Simulation summary

At the PBEsol level, the (11-20) surface of InSn (space group P-6m2) (19.4 Å film) shows a mean distance to the nearest neighbour of 3.135 Å, a distance between the film's outermost nuclei of 17.55 Å and a shortest distance between two atoms of 3.062 Å. At the vdW-DF-cx level, MnFe3Co2 (space group Cmmm, no. 65) shows a density of states within about 0.2 eV of the Fermi level of 0.801 states/eV per atom, a spin polarisation near the Fermi level of 45.08 % and a largest spin moment on one atom of 2.601 μB. According to optB88-vdW, the (11-20) LuTlPo2 surface (space group R-3m, no. 166) (13.2 Å thick layer) has an ionization potential of 4.36 eV. At the r²SCAN+D4 level, a S_Br center (3-fold site) in ordered Cs0.6Li0.4Br (space group Cm, no. 8) (1 of 15 replaced) shows a net spin moment of the cell of 1 μB and a largest spin moment on one atom of 0.616 μB. At the PET-OMat-S (machine-learned potential) level, an As_Rh⁰ center in ZrRhAs (space group F-43m, no. 216) (pure-element reservoirs, 24-atom supercell) shows a formation energy of 3.91 eV. At the r2SCAN level, AlGaSe3 (space group Cc, no. 9) shows a hole mass (harmonic mean over directions) of 0.549 m_e and an energy of mixing from Ga2Se3 and Al2Se3 in the I41md structure of 2.489 meV/atom. At the HSE06 level, CaInN (space group P4/nmm) shows a density of states within about 0.2 eV of the Fermi level of 0.100 states/eV per atom. According to DSH, a Hg_Cd center in hexagonal CsCdBr3 (1 of 12 replaced) has a computed widest gap near the Fermi level of 5.367 eV and a computed gap between filled and empty levels of 5.367 eV. In the lab, undoped CsCdBr3 (P63/mmc) shows an optical gap of 4.1 eV (experimental value quoted from earlier work). According to r2SCAN, Ti5VAlC3 (space group R3m, no. 160) (remark: doubtful) has a largest spin moment on one atom of 1.584 μB. At the PET-OMAD-S (machine-learned potential) level, Zn3HgSe2Te2 (space group Cm, no. 8) shows a bulk modulus of 51 GPa. At the HSE06 level, TlAlMo2O8 (space group P-3m1, no. 164) shows a computed widest gap near the Fermi level of 5.278 eV and a computed gap between filled and empty levels of 5.278 eV. At the HSE06 level, a neutral Sb-on-S antisite (next to 1 Cu and 1 S) in Rb2Ba3Cu2Sb2S10 (space group C2/m) (38-atom cell) shows a computed gap between filled and empty levels of 0.813 eV, a net spin moment of the cell of 1 μB and a largest spin moment on one atom of 0.234 μB. At the TM level, SbVO4 (space group I41/a, no. 88) shows a formation energy of -1.95 eV/atom. At the PBEsol level, a V_N⁰ center in MnHgC4N4S4 (space group P1, no. 1) (28-atom simulation cell) (remark: doubtful: it relaxed to a cell whose proportions differ from the given one's by over 8%) shows a computed widest gap near the Fermi level of 1.113 eV and a computed gap between filled and empty levels of 1.113 eV. According to HSE06, the (100) Y4CS3 surface (space group I4/mmm, no. 139) (8.1 Å thick layer) has a computed band gap of 0.00 eV. At the r²SCAN+rVV10 level, the (110) MgRuCoGe surface (space group F-43m, no. 216) (6.3 Å thick layer) (remark: doubtful: the cells may be in different spin or electronic states, so their differences needn't come from the stated change) shows a work function of 4.20 eV.